Computed values

DFT (r2SCAN) predicts that WMoSe4 (P-6m2) has a calculated band gap of 1.00 eV. Experimentally, Mo0.5W0.5Se2 (monolayer, P63/mmc) has an optical gap of 1.63 eV (monolayer, 12 K, photoluminescence).